DFT results

* ScBr2I in #12: r2SCAN+D3(BJ) calculated band-gap energy 2.8 eV
* orthorhombic TaLaO4, under biaxial strain of +3% in the (100) plane, other dimensions fixed: HSE06 (remark: without LO-TO splitting) highest optical phonon frequency at Γ 836 cm^-1 [experiment: unstrained TaLaO4 (P21/c): highest zone-centre phonon = 832 cm⁻¹ (polycrystal, 97.5% dense, infrared reflectivity fit)]